Simulation summary

crystal; space group; case; theory; remark; result; experiment
Pt-Cu-Sn compound PtCuSn2; P-3m1; -; PET-OMat-S (machine-learned potential); -; "elastic constant C44 37.99 GPa; Poisson's ratio (Hill average) 0.391; longitudinal speed of sound in a polycrystal 3.549 km/s; transverse speed of sound in a polycrystal 1.500 km/s; elastic Debye temperature 185.7 K"; -
Pb4SeS3; Pm-3m; -; PET-OMat-S (machine-learned potential); -; volume 28 Å³/atom; -
1T-TaSe2; P-3m1; -; r2SCAN+rVV10; -; volume 22 Å³/atom; TaSe2 (P63/mmc): volume 21.75 Å³/atom (diffraction)
ordered Mg0.4Zn0.6O; Cm; -1.5% equibiaxial strain in (001); PBE; doubtful; hole mass (harmonic mean over directions) 0.727 m_e; -